Simulation summary

Q: What does DFT-LDA give for VTi<sub>3</sub>O<sub>8</sub> in C2/m, No. 12?
A: The max. atomic spin moment m<sub>s</sub> is 0.633 μB.

Task: estimate the GGA-PBE result for monoclinic potassium hexabromostannate(IV).
Answer: crystal density 3.437 g cm⁻³, ⟨d<sub>NN</sub>⟩ 2.822 Å, length of lattice vector a 7.644 Å, cell parameter along the b axis 7.988 Å, c 13.09 Å and conventional-cell β 125.2 deg
Measurements on it find a = 7.435, b = 7.437 Å (single crystal, single-crystal X-ray diffraction, on the paper's own axes). Measurements on K2SnBr6 (phase not stated) find a density of 3.783 g/cm³.